Simulation summary

PET-OMat-S (machine-learned potential) gives tetragonal calcium tin sulfide CaSnS2 (P4/nmm) (relaxed from the Pmn2_1 phase) a volume of 24.4 Å³ per atom. r²SCAN gives cubic antiperovskite Ca3AuN (under uniaxial strain of -1.2% in the [001] direction) a volume of 22.0 Å³ per atom. When unstrained Ca3AuN (Pm-3m) is measured, the volume is 22.42 Å³/atom (diffraction). BLYP predicts that SrCd2O3 (Cmmm) has a volume of 17.7 Å³ per atom. PET-MAD-S 1.6 (machine-learned potential) predicts that rhombohedral Rb5CuSbAs (R3m) has a volume of 36.9 Å³ per atom. AM05 gives Ga2Al4P3Bi3 (P-4m2) a volume of 25.7 Å³ per atom. r²SCAN gives tetragonal Ca2MgNSb (P4/mmm) a volume of 20.7 Å³ per atom. DFT-LDA gives rhombohedral SiP (R-3m) a volume of 19.5 Å³ per atom. In experiments on SiP (Cmc21), the volume is 20.64 Å³/atom (293 K, diffraction). r²SCAN predicts that monoclinic intermetallic V8NiPd2Pt (C2/m) has a volume of 13.4 Å³ per atom. GGA-PBEsol gives InAl2Sb3 (Pmn21) a volume of 31.0 Å³ per atom. MACE-MPA-0 (machine-learned potential) gives tetragonal Cd2SnSiP4 (I-42m) a volume of 24.1 Å³ per atom. r²SCAN predicts that tetragonal LaAuOSe (P4/nmm) has a volume of 19.9 Å³ per atom. GGA-PBEsol predicts that tetragonal intermetallic Nb7Cu (P4/mmm) has a volume of 16.9 Å³ per atom. PET-OMAD-S (machine-learned potential) gives tetragonal intermetallic Ti2Hg (I4/mmm) a volume of 17.6 Å³ per atom. MACE-MPA-0+D3(BJ) (machine-learned potential) predicts that Lu2HfZrN2O4 (C2) has a volume of 12.9 Å³ per atom. BLYP gives monoclinic Ta2Mo2CN (Pm) a volume of 13.7 Å³ per atom. r²SCAN gives Ga2MoWO8F2 (P-4m2) (+1.6% uniaxial strain along [100]) a volume of 13.2 Å³ per atom. optB88-vdW gives TlIrTe2 (P-3m1) a volume of 28.9 Å³ per atom. mBEEF predicts that L12 Fe3Ge (-1.6% isotropic strain within the (001) plane) has a volume of 11.8 Å³ per atom. Experimentally, unstrained Fe3Ge (P63/mmc) has a volume of 12.21 Å³/atom (diffraction). GGA-PBEsol predicts that trigonal GaB2P2Sb (P3m1) has a volume of 16.4 Å³ per atom. HSE03 gives trigonal intermetallic CaNi2InZn2 (P-3m1) a volume of 17.9 Å³ per atom. GGA-PBEsol gives T′-La2CuO4 (-2.25% isotropic strain within the (100) plane) a volume of 13.7 Å³ per atom. As measured, unstrained La2CuO4 (Cmce) has a volume of 13.63 Å³/atom (diffraction). r²SCAN predicts that trigonal In2AlNSb2 (P3m1) has a volume of 26.0 Å³ per atom. DFT-LDA predicts that tetragonal barium palladium phosphide BaPd2P2 (P4/mmm) has a volume of 19.5 Å³ per atom. DFT-LDA predicts that rhombohedral intermetallic BaIrNiAu (R3m) has a volume of 21.9 Å³ per atom. r2SCAN+rVV10 predicts that tetragonal intermetallic Rh4Co (I4/m) has a volume of 13.2 Å³ per atom. HSE gives trigonal Ca2Au2PSb (P3m1) (at 3 GPa) a volume of 22.2 Å³ per atom. optB88-vdW gives monoclinic magnesium aluminum indium oxide Mg2Al3InO8 (Cm) a volume of 9.7 Å³ per atom. r²SCAN predicts that orthorhombic intermetallic Ti2In (Cmcm) (-0.75% isotropic strain within the (001) plane) has a volume of 18.2 Å³ per atom. GFN1-xTB (tight binding) predicts that monoclinic B4AsP3 (Cm) has a volume of 12.3 Å³ per atom. r²SCAN gives rhombohedral hafnium nitride Hf3N (R-3c) a volume of 17.3 Å³ per atom. r²SCAN predicts that orthorhombic intermetallic ZrRuIrAl (Imm2) has a volume of 15.5 Å³ per atom. HSEsol predicts that A15 V3As has a volume of 12.5 Å³ per atom.